{"formula": "ErPS4", "sg": "I4_1/amd", "xc": "r²SCAN0", "largest spin moment on one atom [μB]": 2.939}
{"formula": "Rb2K2AgAuP2", "sg": "C2", "case": "superlattice with 1/1 periodicity", "xc": "DFT-HSE06", "formation energy [eV/atom]": -0.42}
{"formula": "delafossite CuScO2", "sg": "R-3m", "xc": "DSH", "onset of strong absorption (10 per μm) [eV]": 4.604, "reflectance at 589 nm [%]": 13.10, "refractive index at 589 nm": 2.135, "extinction coefficient at 589 nm": 0.000, "refractive index at 193 nm": 2.010, "extinction coefficient at 193 nm": 1.101}
{"formula": "MnMoCo2Ni4", "sg": "P4/mmm", "case": "2 + 2 superlattice", "xc": "rSCAN", "remark": "doubtful: it includes the strain energy of another functional's geometry", "formation energy [eV/atom]": -0.02}
{"formula": "YAgSi", "sg": "P6_3/mmc", "xc": "HISS", "calculated band gap [eV]": 0.00}
{"formula": "HfZrNi2Au2Si4", "sg": "P-4m2", "case": "1 + 1 superlattice", "xc": "DFT-HSE06", "calculated band gap [eV]": 0.00}
{"formula": "CrFe2Ru", "sg": "I-4m2", "xc": "MACE-MPA-0 (machine-learned potential)", "formation energy [eV/atom]": 0.10}
{"formula": "BaAgS2", "sg": "Cmcm", "xc": "PET-MAD-S 1.6 (machine-learned potential)", "formation energy [eV/atom]": -1.24}
{"formula": "Bi4TeSeS", "sg": "R-3m", "case": "superlattice with 2/2 periodicity", "xc": "GFN1-xTB (tight binding)", "remark": "doubtful: it relaxed to a cell whose proportions differ from the given one's by over 8%", "volume [Å³/atom]": 27.7}
{"formula": "AgCu2I4", "sg": "P-42m", "xc": "DFT-PBEsol", "density of states within about 0.4 eV of the Fermi level [states/eV per atom]": 0.710}
{"formula": "Sr2AgPdAu8", "sg": "P-6m2", "case": "superlattice with 1/1 periodicity", "xc": "DFT-r2SCAN", "remark": "doubtful: differences from other cells or methods may come from unequal k-meshes, smearings or other settings", "lattice constant a [Å]": 5.625, "lattice constant c [Å]": 9.194, "mean distance from Pd to its 6 nearest neighbours [Å]": 2.797, "mean distance from Ag to its 6 nearest neighbours [Å]": 2.822}
{"formula": "TaWRh4Ni2", "sg": "Amm2", "case": "superlattice with 1/1 periodicity", "xc": "DFT-r2SCAN", "volume [Å³/atom]": 13.5}
{"formula": "ordered Mn2CoSn0.5Si0.5", "sg": "P-4m2", "case": "superlattice with 1/1 periodicity", "xc": "DFT (LDA)", "calculated band gap [eV]": 0.00}
{"formula": "ST12 Ge", "observed": "volume = 20.45 Å³/atom (diffraction)", "xc": "SevenNet-0 (machine-learned potential)", "volume [Å³/atom]": 21.5}
{"formula": "Ag3Au3Sn2", "sg": "Pmn2_1", "case": "superlattice with 2/2 periodicity", "xc": "DFT-PBEsol", "reflectance at 589 nm [%]": 74.93, "refractive index at 589 nm": 1.907, "extinction coefficient at 589 nm": 4.688, "refractive index at 193 nm": 1.190, "extinction coefficient at 193 nm": 1.728}
{"formula": "Rh3Ni", "sg": "Pm-3m", "xc": "TM", "net magnetic moment [μB/atom]": 0.54}